* monoclinic InAg₂Sr₂ in C2/c: GGA-PBEsol Debye temperature (elastic) 181.2 K
* hexagonal Pt₂YbB in P6₂22, neutral B vacancy, supercell size: 36 atoms: r²SCAN (remark: doubtful: the average over energy may be far from the value at the Fermi level itself, and can even change the other way) density of states N(E) averaged over approximately EF ± 0.4 eV 3.927 states/eV per atom
* monoclinic SnMnCa₂Se₄ in P2/m, neutral Se vacancy (next to 3 Ca, 1 Mn and 2 Sn), supercell size: 32 atoms: HSE calculated maximum bandgap in the neighbourhood of the Fermi energy 1.051 eV, calculated E_LUMO − E_HOMO 1.051 eV, total spin magnetic moment of the cell 20 μB, largest single-site spin moment (m_max) 4.696 μB
* Cu3Au-type Cu₃Pd: r2SCAN+D3(BJ) density of states N(E) averaged over approximately EF ± 0.4 eV 0.346 states/eV per atom
* Ti4Ni2O in Fd-3m: r²SCAN unit-cell parameter a 11.28 Å; vs lab value: a = 11.3 Å (E9_3)
* rutile SnO₂, Na dopant on a Sn site, doped with 12.5% sodium: Hartree-Fock total spin magnetic moment of the cell 3 μB, largest single-site spin moment (m_max) 0.578 μB
* monoclinic InCuSe₂ in C2: rVV10 G_Hill 12.25 GPa, polycrystalline Young's modulus (Hill) 32.30 GPa, Hill-averaged Poisson ratio 0.318; vs lab value: InCuSe2 (I-42d): shear modulus 21.81 GPa (polycrystal, 295 K, from pulse-echo speeds of sound), Poisson's ratio 0.35 (polycrystal, 295 K, from pulse-echo speeds of sound); InCuSe2 (chalcopyrite, I-42d): Young's modulus 68.8 GPa (ultrasound)
* Y2RuCo in P4/mmm: r²SCAN unit-cell parameter a 4.755 Å, unit-cell edge length c 3.368 Å
* rhombohedral NiPdF₂ (112̄0) in R3̄m, film thickness 5.7 Å: BLYP total magnetic moment per atom 0.39 Bohr magnetons per atom
* orthorhombic CdBa₂Sb₂ in Ibam, neutral Cd-on-Ba antisite, supercell size: 30 atoms: HSE calculated maximum bandgap in the neighbourhood of the Fermi energy 0.621 eV, calculated E_LUMO − E_HOMO 0.621 eV
* tetragonal Ga₃V₅ in I4̄m2, neutral interstitial H, supercell size: 32 atoms: r²SCAN density of states N(E) averaged over approximately EF ± 0.4 eV 0.644 states/eV per atom
* monoclinic AuSc₄Se₃ (110) in P2/c, film thickness 9.8 Å: optB88-vdW (remark: doubtful: it includes the strain energy of another functional's geometry) surface energy 1.28 J m-2